CoCuGa6 (P-6m2, no. 187) by LDA (remark: doubtful: it includes the strain energy of another functional's geometry) -> formation energy -0.04 eV per atom
Li3N (P6/mmm, no. 191), (0001)-plane biaxial strain: -0.5% by PBEsol (remark: without LO-TO splitting) -> highest zone-center phonon 685 cm⁻¹
LaRuSi (P4/nmm, no. 129), (001)-plane biaxial strain: -4.5% by PBE -> volume 21.2 Å³ per atom; vs experiment: unstrained LaRuSi (P4/nmm): volume 20.92 Å³/atom (diffraction)
Ni3CuAl4 (P4/mmm), +3% uniaxial strain along [001] by PBEsol -> density of states within about 0.2 eV of the Fermi level 0.316 states/eV per atom, energy relative to the unstrained cell 4.416 meV/atom, uniaxial stress, positive in tension 3.365 GPa
ordered Mg0.25Cd0.75Te (P3m1, no. 156), ε_[11-20] = +3%, uniaxial by MACE-MPA-0 (machine-learned potential) -> volume 36.6 Å³ per atom
fluorite-type PtGa2 (Fm-3m, no. 225), +1.6% biaxial (001) strain at constant perpendicular cell length by PBE -> mean distance to the nearest neighbour 2.630 Å, shortest distance from Pt to its first shell of neighbours 2.630 Å, longest distance from Pt to its first shell of neighbours 2.630 Å
Ni3TeP3Cl3 (R3), -0.8% uniaxial strain along [0001] by LDA -> density of states within about 0.2 eV of the Fermi level 0.607 states/eV per atom, energy relative to the unstrained cell 0.089 meV/atom, uniaxial stress, positive in tension -0.220 GPa
BP (P-6m2, no. 187), initial symmetry P-6m2 by MACE-MPA-0 (machine-learned potential) (remark: doubtful: it includes the strain energy of another functional's geometry) -> energy relative to the wurtzite structure 400.1 meV/atom
Ag2Cu3NiSn2 (Pm, no. 6) by PBE -> lattice constant a 4.857 Å, lattice constant b 4.466 Å, lattice constant c 5.884 Å, density 9.140 g/cm³, mean distance to the nearest neighbour 2.694 Å, β of the conventional cell 90.02 °
ordered Sn0.375Si0.625 (Cm, no. 8), ε_[100] = -1.2%, uniaxial by LDA -> longest distance from Sn to its first shell of neighbours 2.714 Å, mean transverse strain 0.262 %
CaI2 (Pnnm, no. 58), ε_[010] = +0.8%, uniaxial by HSE06@PBE -> theoretical smallest direct gap 4.600 eV
ordered Ge2PBr0.5I0.5 (Cm, no. 8), at the lattice parameters of Ge4As2BrI by PBE -> theoretical smallest direct gap 0.413 eV
CoPt2NiAl4 (Pm, no. 6) by SevenNet-l3i5 (machine-learned potential) -> formation energy -0.81 eV per atom
PdMg3 (Pm-3m, no. 221) by PET-OMat-S (machine-learned potential) -> lowest optical phonon at the zone centre (negative if imaginary) 107.1 cm⁻¹
MgGeN2 (P21/c, no. 14), (010)-plane biaxial strain: -1% by RPBE -> volume 13.0 Å³ per atom
SnTaSeTe3 (P3m1, no. 156) by LDA (remark: doubtful: it includes the strain energy of another functional's geometry) -> formation energy -0.15 eV per atom
nitratine (NaNO3) (R-3c) by HSE06@PBE -> theoretical band gap 5.19 eV
AgAl (P-6m2, no. 187), ε_[0001] = +1.6%, uniaxial by SCAN -> density of states within about 0.2 eV of the Fermi level 0.248 states/eV per atom, mean Fermi velocity 10.10 10⁵ m/s
NaY2FeO6 (R-3), -1.5% uniaxial strain along [0001] by r2SCAN -> magnetic moment 0.30 μB per atom
RbGeI3 (P21/m) by PET-OMat-S (machine-learned potential) (remark: without LO-TO splitting) -> highest zone-center phonon 173 cm⁻¹
In2SiGeO7 (Cm), +0.8% uniaxial strain along [001] by PBE (remark: doubtful) -> hole mass (harmonic mean over directions) 2.447 m_e
Mo3Co3C (Fd-3m) by PBE -> magnetic moment 0.48 μB per atom
ordered Na0.75Li0.25FeO2 (C2/m, no. 12) by PBE+U -> largest spin moment on one atom 4.280 μB
ordered Hf0.5Zr0.5O2 (P-4m2, no. 115), (001)-plane biaxial strain: +0.5% by PBEsol -> energy relative to the unstrained cell 0.887 meV/atom, mean in-plane stress, positive in tension 2.920 GPa
HfZr2SiO8 (Amm2, no. 38) by PBE -> volume 11.2 Å³ per atom
Ag2Ni3SbO8 (R-3m, no. 166), at 12 gigapascals by PBEsol -> density of states within about 0.4 eV of the Fermi level 0.419 states/eV per atom, spin polarisation near the Fermi level 70.11 %, largest spin moment on one atom 0.747 μB
cubic SrTiO3, ε_[110] = -0.8%, uniaxial by HSE06 -> theoretical smallest direct gap 3.585 eV; vs experiment: unstrained SrTiO3 (cubic perovskite, Pm-3m): smallest direct gap 3.77 eV (single crystal, 300 K, spectroscopic ellipsometry)
Ru2HgSi (P4/mmm, no. 123), ε_[110] = +1.2%, uniaxial by PBEsol -> lattice constant a 2.936 Å, lattice constant c 6.753 Å, density 12.29 g/cm³, mean distance to the nearest neighbour 2.571 Å, shortest distance from Si to its first shell of neighbours 2.466 Å, longest distance from Si to its first shell of neighbours 2.493 Å
NbWO5 (I4mm, no. 107) by PBE -> formation energy -2.26 eV per atom
B1 YSe, at 2 gigapascals by PW91 -> density of states within about 0.2 eV of the Fermi level 0.506 states/eV per atom, mean Fermi velocity 8.339 10⁵ m/s
NbC (P-6m2) by MACE-MPA-0 (machine-learned potential) -> elastic constant C44 48.59 GPa
YLuSi2O7 (C2), -1.5% biaxial strain in the (001) plane by PBE -> lattice constant a 6.741 Å, lattice constant b 8.820 Å, lattice constant c 4.837 Å, density 5.093 g/cm³, mean distance to the nearest neighbour 1.744 Å, shortest distance from Si to its first shell of neighbours 1.637 Å